Calculated properties

LaLuAl2O6 [Imm2] (in the LaScAl2O6 lattice) was studied in r2SCAN meta-GGA, where its calculated energy band gap equals 5.08 eV.
Within PBE+D3(BJ), In3GaO6 [R32] is found to have a calculated energy band gap of 1.35 eV.
In3GaAlAs5 [Cm] (in the In3GaAlSb5 lattice) was studied in revPBE+D3(BJ), where its calculated energy band gap equals 0.00 eV.
Li3Cu [Pm-3m] (on the lattice of Au3Cu) was studied in WC+SOC, where its calculated energy band gap equals 0.00 eV.
Within DFT-LDA, Al3B3N5Sb [Amm2] is found to have a calculated energy band gap of 0.00 eV.
Within HSE06@PBE, Cd3Mg2Se4Te [Cm] is found to have a calculated energy band gap of 1.79 eV.
Ge3CO8 [Cmmm] was studied in r2SCAN meta-GGA, where its calculated energy band gap equals 1.22 eV.
ZnLa2P2Te [P-6m2] (+1.5% biaxial (0001) strain at constant perpendicular cell length) was studied in PBE0@PBE, where its calculated energy band gap equals 2.68 eV.
Within RPBE, cuprite (dicopper oxide) is found to have a calculated energy band gap of 0.38 eV. Experiment gives Cu2O (Pn-3m) a band gap of 2.2 eV (direct).
Within vdW-DF-cx, Pb2SbTaO6 [Pmm2] is found to have a calculated energy band gap of 0.63 eV.
fluorite titania [Fm-3m] was studied in GGA-PBE, where its calculated energy band gap equals 1.12 eV. In experiments on TiO2 (phase not stated), the band gap is 3.0 eV (298 K).
Al3Ga2P3As2 [R3m] was studied in DFT-LDA, where its calculated energy band gap equals 1.19 eV.
CdZnTe2 [P3m1] was studied in HSE06@PBE, where its calculated energy band gap equals 1.60 eV.
GaAl3O6 [R32] was studied in DFT-LDA, where its calculated energy band gap equals 4.33 eV. Experimentally, GaAl3O6 (alloy, R-3c) has a band gap of 7.88 eV (film, XPS energy-loss onset).
Within HSE06 hybrid DFT, HfGeTi2O8 [Pmm2] is found to have a calculated energy band gap of 3.87 eV.
high quartz (silicon dioxide) was studied in B3LYP, where its calculated energy band gap equals 7.58 eV. Experiment gives SiO2 (phase not stated) a band gap of 9.0 eV (300 K).